Os3LaSi2 in #191, [11-20] axis strained uniaxially by +2% by r2SCAN -> calculated band gap 0.0 eV
ScAsSe2Te, atomically thin sheet, keeping the ScSbSe2Te lattice by PBEsol -> lowest zone-center optical phonon frequency (negative if imaginary) 46.67 cm^-1
SnCs2Br3I3 in #160, (11-20) in-plane biaxial strain of +2%, no out-of-plane cell relaxation by PBEsol -> conduction-band effective mass 0.25 m0
ZrSi2O6 in #5 by PBEsol -> calculated smallest direct gap 5.430 eV
SnGe in #69, +1.5% isotropic strain within the (001) plane by PBE -> atomic volume 25 A^3/atom
Bi3Sb2Te5 in R-3m by PBEsol -> atomic volume 31 A^3/atom
zinc-blende HgSe in #216, external pressure of 1 GPa by r2SCAN -> atomic volume 29 A^3/atom; vs experiment: HgSe (F-43m) at ambient pressure: volume = 28.07 Å³/atom (diffraction)
Ga3In2As5 in #160, +1% isotropic strain within the (0001) plane by r2SCAN -> calculated smallest direct gap 0.203 eV; vs experiment: Ga0.6In0.4As (alloy, F-43m): band gap = 0.9 eV (polycrystal, direct, n-type, extrapolated to 0 K, optical absorption)
AlGaSb2 in #8, (001) in-plane biaxial strain of +2.4%, no out-of-plane cell relaxation by LDA -> avg. NN distance rNN 2.666 Å, shortest Sb–X distance (X in the first shell) 2.650 Å, maximum distance from Sb to its first-shell neighbors 2.710 Å
B2 GaNi in #221 by PBEsol -> DOS within ~0.2 eV of EF 0.455 states/eV per atom, ⟨vF⟩ 6.705 10⁵ m/s
Ni3Sn2Bi2 in Cm, at 9 GPa by r2SCAN -> DOS within ~0.2 eV of EF 0.378 states/eV per atom
Mo3WTe8 in #44 by rVV10 -> atomic volume 27 A^3/atom